DFT results

Hg$_{4}$SSe$_{2}$Te (Cmmm) was studied in PBEsol, where its crystallographic density D$_{x}$ equals 10.03 g/cm³, its average distance from each atom to its closest neighbor equals 2.805 Å, its a-axis lattice constant equals 8.136 Å, its lattice constant b equals 11.42 Å, its unit-cell parameter c equals 3.992 Å and its avg. NN distance at the Hg site (6 neighbors) equals 2.853 Å.

Within r2SCAN, CaMgPd$_{2}$Zn (I$\bar{4}$m2) is found to have a crystallographic density D$_{x}$ of 5.840 g/cm³, an average distance from each atom to its closest neighbor of 2.715 Å, an a-axis lattice constant of 4.070 Å, a unit-cell parameter c of 11.76 Å and an avg. NN distance at the Ca site (16 neighbors) of 3.371 Å.

BaSr$_{2}$La (P4/mmm) was studied in PBEsol, where its crystallographic density D$_{x}$ equals 3.885 g/cm³, its average distance from each atom to its closest neighbor equals 3.911 Å, its a-axis lattice constant equals 4.363 Å, its unit-cell parameter c equals 10.14 Å and its avg. NN distance at the Sr site (13 neighbors) equals 4.151 Å.

Within rVV10, CoZnI$_{3}$Br (P1) is found to have a crystallographic density D$_{x}$ of 4.607 g/cm³, an average distance from each atom to its closest neighbor of 2.537 Å, an a-axis lattice constant of 5.790 Å, a lattice constant b of 6.453 Å, a unit-cell parameter c of 7.100 Å and an avg. NN distance at the Co site (4 neighbors) of 2.571 Å.

Within HSE06, Cu2Ga2SeSTe2 (C2) is found to have a crystallographic density D$_{x}$ of 5.482 g/cm³, an average distance from each atom to its closest neighbor of 2.415 Å, an a-axis lattice constant of 12.74 Å, a lattice constant b of 5.835 Å, a unit-cell parameter c of 5.766 Å and a lattice parameter β (conventional cell) of 116.5 degrees.

Within PBEsol, Na$_{2}$LiH$_{3}$I$_{2}$ClBr$_{3}$ (P1) is found to have a crystallographic density D$_{x}$ of 2.884 g/cm³, an average distance from each atom to its closest neighbor of 1.982 Å, an a-axis lattice constant of 7.290 Å, a lattice constant b of 7.557 Å, a unit-cell parameter c of 7.740 Å and a mean separation ⟨d⟩ between lithium and its 4 closest neighbors of 2.597 Å.

Ta$_{2}$SiC (R$\bar{3}$m) was studied in r2SCAN, where its crystallographic density D$_{x}$ equals 11.93 g/cm³, its average distance from each atom to its closest neighbor equals 2.318 Å, its a-axis lattice constant equals 3.136 Å, its unit-cell parameter c equals 19.70 Å and its avg. NN distance at the Si site (12 neighbors) equals 2.951 Å.

Within r2SCAN, InAl3As4 (P-43m) (+1.6% uniaxial strain along [001]) is found to have a crystallographic density D$_{x}$ of 4.240 g/cm³, an average distance from each atom to its closest neighbor of 2.491 Å, a smallest first-neighbour distance of aluminum of 2.474 Å, a largest Al–ligand distance in the first coordination shell of 2.474 Å and a mean strain normal to the load axis of -0.516 %.

Within r2SCAN, Cu ((110) in-plane biaxial strain of +1.5%) is found to have a crystallographic density D$_{x}$ of 9.066 g/cm³, an average distance from each atom to its closest neighbor of 2.500 Å, a smallest first-neighbour distance of copper of 2.500 Å, a largest Cu–ligand distance in the first coordination shell of 2.566 Å and a strain component in the direction normal to (110) of -1.114 %. Experimentally, unstrained Cu (cubic, Fm-3m) has a density of 8.92 g/cm³ (293 K).

Within PBEsol, BeZnSi2Sb3P (P1) is found to have a crystallographic density D$_{x}$ of 4.697 g/cm³, an average distance from each atom to its closest neighbor of 2.328 Å, an a-axis lattice constant of 5.713 Å, a lattice constant b of 5.742 Å, a unit-cell parameter c of 6.939 Å and a mean separation ⟨d⟩ between phosphorus and its 4 closest neighbors of 2.275 Å.

Cs$_{2}$TlInCl$_{4}$ (P2/m) was studied in HSE06, where its crystallographic density D$_{x}$ equals 3.901 g/cm³, its average distance from each atom to its closest neighbor equals 3.337 Å, its a-axis lattice constant equals 8.263 Å, its lattice constant b equals 4.790 Å, its unit-cell parameter c equals 8.295 Å and its lattice parameter β (conventional cell) equals 109.6 degrees.

CuAu$_{2}$NiIn (P3m1) was studied in PBEsol, where its crystallographic density D$_{x}$ equals 12.33 g/cm³, its average distance from each atom to its closest neighbor equals 2.568 Å, its a-axis lattice constant equals 4.260 Å, its unit-cell parameter c equals 5.409 Å and its avg. NN distance at the Ni site (8 neighbors) equals 2.764 Å.

Ti4MoWAl6 (C2/m) was studied in r2SCAN, where its crystallographic density D$_{x}$ equals 5.617 g/cm³, its average distance from each atom to its closest neighbor equals 2.701 Å, its a-axis lattice constant equals 8.118 Å, its lattice constant b equals 8.414 Å, its unit-cell parameter c equals 5.844 Å and its lattice parameter β (conventional cell) equals 110.3 degrees.

Within r2SCAN+D3(BJ), orthorhombic SiSe$_{2}$ (Ibam) is found to have a crystallographic density D$_{x}$ of 3.682 g/cm³, an average distance from each atom to its closest neighbor of 2.281 Å, an a-axis lattice constant of 5.944 Å, a unit-cell parameter c of 5.839 Å and a mean separation ⟨d⟩ between selenium and its 2 closest neighbors of 2.281 Å. As measured, it has a density of 3.65 g/cm³ and a = 5.76, b = 6.03, c = 9.76 Å (diffraction, on the paper's own axes).

stannite-type Ag$_{2}$ZnGeSe$_{4}$ was studied in r2SCAN, where its crystallographic density D$_{x}$ equals 5.596 g/cm³, its average distance from each atom to its closest neighbor equals 2.465 Å, its a-axis lattice constant equals 5.628 Å, its unit-cell parameter c equals 12.55 Å and its avg. NN distance at the Ag site (4 neighbors) equals 2.635 Å.

GeSeH$_{2}$ (Cm) was studied in r2SCAN+rVV10, where its crystallographic density D$_{x}$ equals 3.033 g/cm³, its average distance from each atom to its closest neighbor equals 1.638 Å, its a-axis lattice constant equals 6.254 Å, its lattice constant b equals 3.609 Å, its lattice parameter β (conventional cell) equals 106.8 degrees and its avg. NN distance at the Se site (3 neighbors) equals 2.531 Å.

Within HSE06+D3, MgSiO$_{3}$ (P2$_{1}$/m) is found to have a crystallographic density D$_{x}$ of 2.969 g/cm³, an average distance from each atom to its closest neighbor of 1.688 Å, an a-axis lattice constant of 5.367 Å, a lattice constant b of 2.858 Å, a unit-cell parameter c of 7.370 Å and a lattice parameter β (conventional cell) of 96.57 degrees. Measurements on MgSiO3 (enstatite, Pbca) find a density of 3.21 g/cm³ (theoretical density).

Na$_{2}$SrOsO$_{6}$ (Fm$\bar{3}$m) was studied in r2SCAN, where its crystallographic density D$_{x}$ equals 4.580 g/cm³, its average distance from each atom to its closest neighbor equals 2.130 Å, its a-axis lattice constant equals 8.475 Å and its avg. NN distance at the Na site (12 neighbors) equals 3.009 Å.

Within r2SCAN, LaZrSbO$_{6}$ (P312) is found to have a crystallographic density D$_{x}$ of 5.688 g/cm³, an average distance from each atom to its closest neighbor of 2.058 Å, an a-axis lattice constant of 5.419 Å, a unit-cell parameter c of 5.141 Å and an avg. NN distance at the Zr site (6 neighbors) of 2.103 Å.

Within r2SCAN, RbCaIrH$_{6}$ (F$\bar{4}$3m) is found to have a crystallographic density D$_{x}$ of 4.651 g/cm³, an average distance from each atom to its closest neighbor of 1.913 Å, an a-axis lattice constant of 7.733 Å and an avg. NN distance at the Rb site (12 neighbors) of 2.746 Å.

Zr$_{2}$Zn (I4/mmm) was studied in r2SCAN, where its crystallographic density D$_{x}$ equals 6.724 g/cm³, its average distance from each atom to its closest neighbor equals 2.920 Å, its a-axis lattice constant equals 3.291 Å, its unit-cell parameter c equals 11.30 Å and its avg. NN distance at the Zr site (12 neighbors) equals 3.120 Å. As measured, it has a = 3.3, c = 11.26 Å (MoSi2 type).

Within HSE06+D3, MgCdAt$_{4}$ (I4$_{1}$/a) is found to have a crystallographic density D$_{x}$ of 6.004 g/cm³, an average distance from each atom to its closest neighbor of 2.841 Å, an a-axis lattice constant of 6.308 Å, a unit-cell parameter c of 27.15 Å, a mean separation ⟨d⟩ between magnesium and its 4 closest neighbors of 2.830 Å and a mean separation ⟨d⟩ between cadmium and its 4 closest neighbors of 2.898 Å.

Li$_{2}$GaAlSe$_{2}$S$_{2}$ (C2) was studied in HSE06, where its crystallographic density D$_{x}$ equals 3.253 g/cm³, its average distance from each atom to its closest neighbor equals 2.345 Å, its a-axis lattice constant equals 12.93 Å, its lattice constant b equals 5.382 Å, its unit-cell parameter c equals 5.359 Å and its lattice parameter β (conventional cell) equals 114.4 degrees.

SrCaSn$_{2}$S$_{4}$ (P2/m) was studied in r2SCAN, where its crystallographic density D$_{x}$ equals 4.032 g/cm³, its average distance from each atom to its closest neighbor equals 2.915 Å, its a-axis lattice constant equals 7.184 Å, its lattice constant b equals 4.146 Å, its unit-cell parameter c equals 7.228 Å and its lattice parameter β (conventional cell) equals 109.3 degrees.

NaCaClBr2 (Cmcm) was studied in r2SCAN, where its crystallographic density D$_{x}$ equals 3.081 g/cm³, its average distance from each atom to its closest neighbor equals 2.820 Å, its a-axis lattice constant equals 4.140 Å, its lattice constant b equals 13.42 Å, its unit-cell parameter c equals 10.02 Å and its mean separation ⟨d⟩ between sodium and its 8 closest neighbors equals 3.189 Å.

Within r2SCAN, Ag$_{3}$Au (P6$_{3}$/mmc) is found to have a crystallographic density D$_{x}$ of 12.43 g/cm³, an average distance from each atom to its closest neighbor of 2.899 Å, an a-axis lattice constant of 5.803 Å, a unit-cell parameter c of 4.768 Å, a mean separation ⟨d⟩ between gold and its 12 closest neighbors of 2.908 Å and a mean separation ⟨d⟩ between silver and its 12 closest neighbors of 2.908 Å.

Zn$_{3}$As$_{2}$O$_{8}$ (P$\bar{1}$) was studied in r2SCAN, where its crystallographic density D$_{x}$ equals 4.991 g/cm³, its average distance from each atom to its closest neighbor equals 1.751 Å, its a-axis lattice constant equals 5.149 Å, its lattice constant b equals 5.255 Å, its unit-cell parameter c equals 6.674 Å and its avg. NN distance at the Zn site (4 neighbors) equals 2.017 Å. Experiment gives Zn3As2O8 (phase not stated) a density of 4.913 g/cm³ (288 K).

HfTi2S4Se2 (P-3m1) was studied in r2SCAN+D3(BJ), where its crystallographic density D$_{x}$ equals 4.884 g/cm³, its average distance from each atom to its closest neighbor equals 2.487 Å, its a-axis lattice constant equals 3.532 Å, its unit-cell parameter c equals 17.63 Å and its avg. NN distance at the Ti site (6 neighbors) equals 2.496 Å.

Al$_{2}$NiSi (P6$_{3}$/mmc) was studied in r2SCAN, where its crystallographic density D$_{x}$ equals 4.208 g/cm³, its average distance from each atom to its closest neighbor equals 2.425 Å, its a-axis lattice constant equals 4.129 Å, its unit-cell parameter c equals 7.523 Å and its avg. NN distance at the Al site (11 neighbors) equals 2.664 Å.

Within r2SCAN, GeSe$_{2}$ (C222$_{1}$) is found to have a crystallographic density D$_{x}$ of 4.142 g/cm³, an average distance from each atom to its closest neighbor of 2.370 Å, an a-axis lattice constant of 5.786 Å, a lattice constant b of 11.64 Å, a unit-cell parameter c of 10.98 Å and an avg. NN distance at the Ge site (4 neighbors) of 2.380 Å. As measured, GeSe2 (orthorhombic) has a density of 4.345 g/cm³.

Within r2SCAN, MgZn7Si4 (P-43m) is found to have a crystallographic density D$_{x}$ of 4.806 g/cm³, an average distance from each atom to its closest neighbor of 2.537 Å, an a-axis lattice constant of 5.900 Å, a mean separation ⟨d⟩ between magnesium and its 4 closest neighbors of 2.610 Å and a mean separation ⟨d⟩ between zinc and its 4 closest neighbors of 2.547 Å.

BaPt4Au (P-6m2) was studied in r2SCAN, where its crystallographic density D$_{x}$ equals 15.56 g/cm³, its average distance from each atom to its closest neighbor equals 2.799 Å, its a-axis lattice constant equals 5.613 Å, its unit-cell parameter c equals 4.359 Å, its mean separation ⟨d⟩ between platinum and its 6 closest neighbors equals 2.731 Å and its mean separation ⟨d⟩ between gold and its 6 closest neighbors equals 2.724 Å.